Ta3Pd [Cmmm], (100) surface, 5.2 Å film by r2SCAN+SOC -> calculated Eg 0.00 eV
rhombohedral Cr2AlC (chromium aluminum carbide) [R-3m] by HSE06 -> calculated Eg 0.00 eV [expt.: Cr2AlC (P63/mmc): band gap 0 eV (a metal, no gap)]
CrAl4 [I4/m], (101) surface, 12.1 Å film by HSE06 -> calculated Eg 0.00 eV
tetragonal Ga2V3(100) [P4/mbm], 6.5 Å film by BEEF-vdW -> calculated Eg 0.00 eV